{"compound": "MgY2", "space_group": "I4/mmm", "method": "HSE", "volume [Å³ per atom]": 29.8}
{"compound": "In4AsP3S8Se8", "space_group": "C2", "method": "r²SCAN", "volume [Å³ per atom]": 27.3}
{"compound": "hexagonal WC", "space_group": "P-6m2", "expt.": "volume = 10.32 Å³/atom (diffraction)", "method": "r²SCAN", "volume [Å³ per atom]": 10.4}
{"compound": "tetragonal Ga2GeNi12Ta", "space_group": "I4/mmm", "system": "(001) in-plane biaxial strain of -3%", "method": "PET-MAD-S 1.6 (machine-learned potential)", "volume [Å³ per atom]": 10.9}
{"compound": "monoclinic CdPbSeTe", "space_group": "P2/m", "method": "r²SCAN", "volume [Å³ per atom]": 28.9}
{"compound": "LaAsO4", "space_group": "I41/a", "method": "r²SCAN", "volume [Å³ per atom]": 13.3}
{"compound": "hexagonal LiFeSe2 (lithium iron selenide)", "space_group": "P63mc", "method": "SevenNet-0 (machine-learned potential)", "volume [Å³ per atom]": 17.3}
{"compound": "tetragonal Fe-Pt compound FePt3", "space_group": "I4/mmm", "expt.": "FePt3 (Pm-3m): volume = 14.42 Å³/atom (diffraction)", "method": "SevenNet-l3i5 (machine-learned potential)", "remark": "not the ground state", "volume [Å³ per atom]": 14.7}